Calculated properties

Q: What does HSE06 give for In$_{13}$C$_{2}$ (space group R$\bar{3}$m)?
A: The mean atomic volume is 28 Å^3/atom.

Q: What does PBEsol give for La2YScO6 (space group P21/c) (-0.8% biaxial strain in the (001) plane)?
A: The energy relative to the unstrained structure is 1.702 meV per atom and the average of the two in-plane principal stresses (tension taken as positive) is -2.283 GPa.

Q: What does r2SCAN give for TiCo$_{2}$Sn (space group P4/mmm) ((001) biaxial strain, ε$_{∥}$ = +1%, ε$_{⊥}$ = 0)?
A: The density of states N(E) averaged over approximately E$_{F}$ ± 0.2 eV is 0.205 states/eV per atom, the average v$_{F}$ is 5.416 10⁵ m/s, the degree of spin polarisation around E$_{F}$ is 74.66 %, the highest spin magnetic moment among all atomic sites is 1.318 μB, the energy relative to the unstrained structure is 3.136 meV per atom and the average of the two in-plane principal stresses (tension taken as positive) is 3.420 GPa.
Measurements on unstrained TiCo2Sn (Fm-3m) find an ordered moment of 1.03 μB (for Co, Moment per Co).

Task: estimate the r²SCAN+D3(BJ) result for ordered Ga$_{0.75}$Al$_{0.25}$Se$_{0.625}$S$_{0.375}$ (space group P3m1).
Answer: mean atomic volume 23 Å^3/atom